DFT results

Crystal & Symmetry & Functional & Result & experiment \\
\hline
Rb3PO4 & Pnma, no. 62 & r2SCAN & rate of change of the band gap with pressure 128 meV/GPa; calculated volumetric deformation potential of the energy gap -4.82 eV; calculated volume deformation potential of the minimum direct band gap -4.69 eV; bulk modulus B 37.8 GPa & - \\
Cs2Cu3TiF12 & P21/c & r2SCAN & rate of change of the band gap with pressure -38.2 meV/GPa; calculated volumetric deformation potential of the energy gap 1.20 eV; calculated volume deformation potential of the minimum direct band gap 1.24 eV; log-log slope of magnetic moment versus volume -0.07; bulk modulus B 31.5 GPa & - \\
Rb2Cd(SeO3)2 & R-3m, no. 166 & r2SCAN & rate of change of the band gap with pressure 103 meV/GPa; calculated volumetric deformation potential of the energy gap -4.90 eV; bulk modulus B 47.4 GPa & - \\
Fe3VSe4 & P-4 & r2SCAN & rate of change of the band gap with pressure -42.0 meV/GPa; calculated volumetric deformation potential of the energy gap 1.47 eV; calculated volume deformation potential of the minimum direct band gap 1.18 eV; log-log slope of magnetic moment versus volume 0.19; bulk modulus B 35.0 GPa & - \\
Ba2OTe & Cmcm, no. 63 & r²SCAN+rVV10 & rate of change of the band gap with pressure 30.4 meV/GPa; calculated volumetric deformation potential of the energy gap -1.14 eV; calculated volume deformation potential of the minimum direct band gap -1.14 eV; bulk modulus B 37.5 GPa & - \\
LiSbTeO6 & P-31c, no. 163 & r2SCAN & rate of change of the band gap with pressure 14.5 meV/GPa; calculated volumetric deformation potential of the energy gap -0.79 eV; calculated volume deformation potential of the minimum direct band gap -0.65 eV; bulk modulus B 54.8 GPa & - \\
Sr2MnMoO6 & P1 & r²SCAN+U & rate of change of the band gap with pressure -18.3 meV/GPa; calculated volumetric deformation potential of the energy gap 2.45 eV; calculated volume deformation potential of the minimum direct band gap 2.03 eV; log-log slope of magnetic moment versus volume 0.25; bulk modulus B 134 GPa & - \\
Ag(AsF6)F & Pnma, no. 62 & r2SCAN & rate of change of the band gap with pressure 11.0 meV/GPa; calculated volumetric deformation potential of the energy gap -0.28 eV; calculated volume deformation potential of the minimum direct band gap -0.79 eV; log-log slope of magnetic moment versus volume -0.56; bulk modulus B 25.3 GPa & - \\
InSnS3 & P-31m, no. 162 & r²SCAN+rVV10 & rate of change of the band gap with pressure -85.5 meV/GPa; calculated volumetric deformation potential of the energy gap 2.11 eV; calculated volume deformation potential of the minimum direct band gap 0.21 eV; bulk modulus B 24.7 GPa & - \\
BaBe2Si2O7 & Pmn21 & r2SCAN & rate of change of the band gap with pressure 81.9 meV/GPa; calculated volumetric deformation potential of the energy gap -7.60 eV; calculated volume deformation potential of the minimum direct band gap -8.33 eV; bulk modulus B 92.8 GPa & - \\
LaInTeO6 & P312, no. 149 & r2SCAN & rate of change of the band gap with pressure 41.3 meV/GPa; calculated volumetric deformation potential of the energy gap -5.29 eV; calculated volume deformation potential of the minimum direct band gap -5.40 eV; bulk modulus B 128 GPa & - \\
TiOCl & Pmmn & r²SCAN+U+rVV10 & rate of change of the band gap with pressure -7.0 meV/GPa; calculated volumetric deformation potential of the energy gap 0.21 eV; calculated volume deformation potential of the minimum direct band gap 0.38 eV; log-log slope of magnetic moment versus volume 0.07; bulk modulus B 29.9 GPa & bulk modulus 31 GPa (orthorhombic layered oxyhalide, ambient-pressure phase, 300 K, synchrotron x-ray powder diffraction) \\